First-principles data

Crystal, Space group, System, Theory, Remark, Result, experiment
SnCd3SSe3, R3m, at 0.5 GPa, DFT (PBEsol), -, mean atomic volume 22.4 Å³/atom, -
TeSeO6, R-3, "+2.4% uniaxial strain along [0001], other dimensions held", N12-SX, -, calculated Eg (direct) 2.398 eV, -
WAl, Fd-3m, -, PET-OMAD-S (machine-learned potential), -, mean atomic volume 15.0 Å³/atom, -
YAu2Si2, I4/mmm, -, DFT (r2SCAN), without LO-TO splitting, highest Γ-point phonon frequency 485 cm^-1, -
Na2CdSnTe4, I-4, -, DFT (PBEsol), -, mean atomic volume 37.3 Å³/atom, -
SrAgSCl, P4/nmm, +2.4% uniaxial strain along [001], DFT (PBEsol), without LO-TO splitting, highest Γ-point phonon frequency 273 cm^-1, -
NbSe2, C2/m, -, r2SCAN+D3(BJ), -, mean atomic volume 21.8 Å³/atom, NbSe2 (P-6m2): volume = 22.24 Å³/atom (diffraction)
CaYRh4, F-43m, -, hybrid DFT (HSE06), -, mean atomic volume 17.4 Å³/atom, -
SnGe7Si4, P1, +0.8% biaxial strain in the (001) plane, DFT (r2SCAN), -, strain energy 1.657 meV atom⁻¹; ⟨σ∥⟩ (tension positive) 1.440 GPa, -
KNaLiVS4, I-4, -, HSEsol, -, calculated E_gap 2.36 eV, -
Ba3AsCl3, Pm-3m, -, DFT (PBEsol), doubtful: two programs disagree under PBEsol, mean phonon thermal conductivity κph at a temperature of 300 K 1.959 W m⁻¹ K⁻¹; average lattice thermal conductivity of the isotopically pure crystal at room temperature 1.965 W m⁻¹ K⁻¹, -
BaMg, Cmcm, -, DFT (LDA), -, density of states N(E) averaged over approximately EF ± 0.2 eV 0.964 states/eV per atom; ⟨vF⟩ 3.000 10⁵ m/s, -
zinc-blende magnesium telluride, -, -, HSE06+BSE, -, n at 589 nm including e–h interaction 2.770, -
Ba2AgCu, R3m, -3% biaxial strain in the (11-20) plane, BEEF-vdW, -, calculated E_gap 0.00 eV, -
HfTiWPd, P4mm, -, DFT (r2SCAN), -, ρph(300 K) in the ab plane 15.49 micro-ohm cm; c-axis electron-phonon resistivity at room temperature 26.88 micro-ohm cm; λe-ph 0.383; mean free path le of conduction electrons at room temperature 7.442 nm, -
B3Al3P2Sb4, P3m1, -, MACE-MPA-0 (machine-learned potential), doubtful: it relaxed to a cell whose proportions differ from the given one's by over 8%, mean atomic volume 19.1 Å³/atom, -
Rb2NaRhI2Br4, C2/m, -, DFT (r2SCAN), -, density 4.076 g cm⁻³; average nearest-neighbor distance 2.782 Å; unit cell dimension a 13.14 Å; b-axis length 7.673 Å; cell parameter along the c axis 7.182 Å; lattice angle β of the conventional cell 101.6 deg, -
Al2PSb, R3m, at 1 GPa, DFT (LDA), -, mean atomic volume 23.7 Å³/atom, -
MnCd3Se4, P-42m, -, MACE-MPA-0 (machine-learned potential), -, mean atomic volume 29.1 Å³/atom, -
Pt2CoNiCu2Al4, Cm, -, r2SCAN+rVV10, -, mean atomic volume 14.2 Å³/atom, -
antiperovskite Sr3SnO, Pm-3m, -, DFT (PBEsol), -, ΔEf -1.59 eV per atom, -
Sr4Sb2O, I4mm, +2% uniaxial strain along [001], DFT (PBEsol), -, softest optical mode frequency at q = 0 (negative if unstable) 65.53 cm^-1, -
Pb8S3Se4Te, R3m, -, DFT (PBEsol), -, mean atomic volume 27.9 Å³/atom, -
Ni5Cu, P4/mmm, -, DFT (LDA), -, calculated E_gap 0.00 eV, -